DFT results

| crystal | symmetry | case | experiment | functional | remark | result |
|---|---|---|---|---|---|---|
| C4N4Te | P212121 | - | - | DD-RSH-CAM with spin-orbit coupling | - | calculated band-gap energy 3.21 eV |
| tetragonal Cu1 In3 P2 S2 | P4̄m2, tetragonal | - | - | r2SCAN+rVV10 | - | atomic volume 23.2 Å3/atom |
| rhombohedral O6 V1 Y3 | R3̄, rhombohedral | - | - | r2SCAN+U | - | ρ 5.05 g/cm^3; E_hull (compound itself excluded from the hull) 22 meV atom⁻¹ |
| rhombohedral As3 Y4 | R3̄m, rhombohedral | - | - | r2SCAN+D4 | - | site magnetic moment (max.) 0.06 μB; spontaneous magnetization 0.00 T; spin polarization ratio at the Fermi energy (absolute value) 0.00 %; energy change from FM to the most stable non-FM ordering -5 meV per magnetic atom |
| rhombohedral Ho1 Sb1 Te3(0001) surface | R3̄m, rhombohedral | - | - | r2SCAN+rVV10 | 4f levels left out | ionization potential 6.07 eV |
| trigonal Ge1 Li1 Sb1 Se3 | P3m1, trigonal | - | - | DD-RSH-CAM with spin-orbit coupling | - | calculated lowest direct band-to-band transition energy minus band gap in DD-RSH-CAM 0.04 eV |
| orthorhombic Ca2 O4 Ti1 | Pbam, orthorhombic | - | - | DFT-HSE06 | - | calculated smallest direct gap 4.33 eV |
| rhombohedral Ge15 Hf1 O56 Sc16 | R3̄m, rhombohedral | - | - | DFT-r2SCAN | - | magnetic moment 0.00 μB/atom |
| tetragonal Cu1 Ga3 P2 Se2 | P4̄m2, tetragonal | - | - | DFT-r2SCAN | - | formation enthalpy -0.54 eV per atom |
| monoclinic Hg2 Mg1 Te3 | Cc, monoclinic | - | - | r2SCANh | - | calculated smallest direct gap 1.11 eV; calculated band-gap energy (incl. SOC) 0.85 eV; ρ 6.46 g/cm^3; E_hull (compound itself excluded from the hull) 11 meV atom⁻¹ |
| cubic Gd1 Rh1 Te1 | F4̄3m, cubic | - | - | r2SCAN+rVV10 | - | atomic volume 23.0 Å3/atom |
| Li24CrNb7O32 | Cm | - | - | DFT-r2SCAN | the magnetic order is undecided | magnetic moment 0.02 μB/atom |
| hexagonal Nb3 Te4(101̄0) surface | P6₃/m, hexagonal | - | - | DFT-PBEsol | - | γ_surf 0.59 J m⁻² |
| hexagonal antiperovskite Ba₃BiN | - | neutral missing nitrogen atom (V_N), N-rich conditions | - | r2SCAN+rVV10 | - | formation energy 2.89 eV |
| cubic Pb2 Rb2 Se3 | I2₁3, cubic | neutral missing selenium atom (V_Se) | - | r2SCAN+rVV10 | - | total magnetic moment change ΔM upon vacancy formation 0.00 μB |
| monoclinic As1 Bi1 In2 S6 | Cm, monoclinic | - | - | DD-RSH-CAM with spin-orbit coupling | - | calculated lowest direct band-to-band transition energy minus band gap in DD-RSH-CAM 0.28 eV |
| tetragonal lead zirconate titanate 50/50 (Pb₂ZrTiO₆) | I4mm, tetragonal | interstitial lead (Pbᵢ) | - | the study of a defect in HSE06 (with r2SCAN's lattice and size correction) | - | donor level below the CBM (HSE06) 0.47 eV; depth of the deepest CTL from the closest band edge (HSE06 hybrid functional) 1.57 eV |
| Rb2AuCd | R3m | - | - | r2SCAN+rVV10 | - | elongation of the Wulff shape 1; flatness of the Wulff polyhedron 2.815; area fraction of the dominant facet family in the Wulff shape 55 %; weighted surface energy of the Wulff shape 0.19 J m⁻²; 5 nm particle formation energy -0.074 eV per atom |
| orthorhombic Al2 O5 Sr2 | Ima2, orthorhombic | lead atom occupying an aluminum lattice site (Pb_Al) | - | the study of a defect in HSE06 (on r2SCAN's structures) | - | donor level below the CBM (HSE06) 2.60 eV; defect acceptor charge transition level (CTL) relative to E_V from the HSE06 hybrid functional 1.97 eV; depth of the deepest CTL from the closest band edge (HSE06 hybrid functional) 1.97 eV |
| thortveitite (scandium pyrosilicate) | C2/m, monoclinic | - | - | r2SCAN+rVV10, without spin-orbit coupling, over all directions | - | electron effective mass m* 2.12 m_0 |
| cubic Al3 Ho1 | Pm3̄m, cubic | - | Al3 Ho1 (R-3m): volume = 18.98 Å³/atom (diffraction) | DFT-r2SCAN | - | atomic volume 18.8 Å3/atom |
| cubic Al6 O13 Sr4 | I4̄3m, cubic | - | - | DFT-r2SCAN | - | calculated band-gap energy 3.87 eV |
| hexagonal N1 Si3 V5(112̄2) surface | P6₃/mcm, hexagonal | - | - | DFT-r2SCAN | - | γ_surf 2.26 J m⁻² |
| monoclinic O8 Sn1 Ti3 | P2/m, monoclinic | - | - | DFT-HSE06 | - | calculated band-gap energy 3.44 eV |